DFT results

monoclinic InGa3Al2N6 in Cm
functional: PBEsol
formation energy: -0.79 eV per atom

triclinic MnAlO3 in P-1, +1.2% biaxial strain in the (001) plane
functional: MACE-MPA-0 (machine-learned potential)
energy relative to the unstrained cell: 3.142 meV/atom
mean in-plane stress, positive in tension: 4.245 GPa

rhombohedral ordered Sn0.375Si0.125Ge0.5 in R3, +2% biaxial strain in the (0001) plane
functional: r2SCAN
density of states within about 0.2 eV of the Fermi level: 0.289 states/eV per atom
energy relative to the unstrained cell: 5.548 meV/atom
mean in-plane stress, positive in tension: 1.852 GPa

ZnO in P42/mnm
functional: r2SCAN
remark: without LO-TO splitting
highest zone-center phonon frequency: 590 cm⁻¹
experimental value: ZnO (P63mc): highest zone-centre phonon 552 cm⁻¹ (the silent B1 mode, at 10 K, by inelastic neutron scattering, on a single crystal)

hexagonal Mg2GdPtCd2 in P-62m
functional: PBE+U
lattice constant a: 10.14 Å
lattice constant c: 4.445 Å

W3MoS7Se in P3m1
functional: PBE+D3(BJ)
lattice constant a: 3.167 Å
lattice constant c: 24.41 Å
density: 7.448 g/cm³
mean distance to the nearest neighbour: 2.416 Å
shortest distance from S to its first shell of neighbours: 2.394 Å
longest distance from S to its first shell of neighbours: 2.410 Å

orthorhombic Na3Li2FeO4 in Pmn2_1
functional: r2SCAN
largest spin moment on one atom: 3.920 μB

rock salt ZrO in Fm-3m
functional: PBE
formation energy: -2.28 eV per atom

cubic Se in Pm-3m
functional: LDA
volume: 21.2 Å³ per atom
experimental value: Se (P21/c): volume 29.81 Å³/atom (299 K, diffraction)

monoclinic ordered Ge0.25Si0.75O2 in C2/m
functional: r2SCAN
volume: 8.2 Å³ per atom

KNbO3 in P4mm, -0.75% uniaxial strain along [110]
functional: PET-OMAD-S (machine-learned potential)
volume: 12.8 Å³ per atom
experimental value: unstrained KNbO3 (P4mm): volume 12.98 Å³/atom (diffraction)

Bi3SbSe6, sheet
functional: LAK
remark: doubtful: it includes the strain energy of another functional's geometry
formation energy: -0.25 eV per atom